Calculated properties

cubic BAs (space group F-43m) (at 12 GPa) was studied in PBEsol, where its volume per atom equals 12.6 Å^3/atom. Measurements on BAs (F-43m) at ambient pressure find a volume of 13.63 Å³/atom (diffraction). Sr3PbS (space group Pm-3m) was studied in LDA, where its volume per atom equals 34.0 Å^3/atom. tetragonal Mg₆AgSn (space group P4/mmm) was studied in PBEsol, where its intrinsic resistivity at 300 K equals 8.7 micro-ohm cm. Within OFR2, hexagonal Ta₆BSi₂ (space group P6̄2m) is found to have an E_form of -0.45 eV per atom. tetragonal MoRu₂Si (space group P4/mmm) was studied in HSE06, where its calculated band-gap energy equals 0.00 eV. rhombohedral CoZrF₆ (space group R3̄) was studied in PBEsol, where its total magnetic moment per atom equals 0.38 μB per atom. tetragonal ZrTiNi₂Cu₂In₂ (space group P4̄m2) was studied in r2SCAN, where its lowest optical phonon frequency at Γ (imaginary shown as negative) equals 48.67 cm-1. Within HSE06, orthorhombic Ca₂GeAl (space group Cmcm) is found to have a calculated band-gap energy of 0.00 eV. trigonal RbCdInBr₆ (space group P312) was studied in PET-OMAD-S (machine-learned potential) (remark: without LO-TO splitting), where its ω_max(Γ) equals 185 cm-1. Within HSE06+D3(BJ), rhombohedral In₂Sb₂S₃Se₃ (space group R3m) (-2% biaxial strain in the (0001) plane) is found to have a calculated minimum direct energy gap of 1.357 eV, a strain energy of 7.451 meV atom⁻¹ and an average of the two in-plane principal stresses (tension taken as positive) of -2.579 GPa. rhombohedral KSmSe₂ (space group R3̄m) was studied in HSE06, where its volume per atom equals 31.2 Å^3/atom. Within HSE06, Ba4Au (space group Pm-3m) is found to have a K0 of 14 GPa. monoclinic Tl₂ThSnS₄ (space group P2/m) was studied in HSE06, where its lowest optical phonon frequency at Γ (imaginary shown as negative) equals 19.04 cm-1. Within HSEsol, rhombohedral PdAl (space group R3̄m) is found to have a calculated band-gap energy of 0.00 eV. Within HSE06, MoB (space group I41/amd) (remark: doubtful: it includes the strain energy of another functional's geometry) is found to have an E_form of -0.55 eV per atom. When MoB (I41/amd) is measured, the formation enthalpy is -104 kJ/mol (at 298 K). Within r2SCAN, CaNi2As2 (space group I4/mmm) is found to have an E_form of -0.73 eV per atom. Within r2SCAN, trigonal Ga₃BN₂P₂ (space group P3m1) (on the lattice of Al3BN2P2) is found to have a mean density of states in a window of roughly ±0.2 eV centred on EF of 0.045 states/eV per atom. Within HSE06, rhombohedral Cd₃Mg₂S₄Te (space group R3m) (remark: doubtful: it includes the strain energy of another functional's geometry) is found to have an E_form of -0.95 eV per atom. trigonal Sc₂O₂Te (space group P3̄m1) was studied in HSE06 (remark: doubtful), where its calculated band-gap energy equals 0.47 eV. Within vdW-DF-C09, tetragonal Mg₄La (space group I4/m) is found to have an E_form of -0.03 eV per atom. Within HSE06+D3(BJ), trigonal TiPtS₂Se₂ (space group P3̄m1) (on the lattice of HfPtS2Se2) is found to have a calculated band-gap energy of 0.23 eV. monoclinic Si₂GeAl (space group Cm) (on the lattice of Si2GeSn) was studied in rMS-RPBEl, where its mean density of states in a window of roughly ±0.2 eV centred on EF equals 0.361 states/eV per atom and its Fermi-surface average of vF equals 7.985 10⁵ m/s. Within PBEsol, rhombohedral SrB₂SiO₆ (space group R3̄) is found to have a me* of 1.65 mₑ. Within PBEsol, BaCuAuF6 (space group C2) is found to have an E_form of -2.07 eV per atom.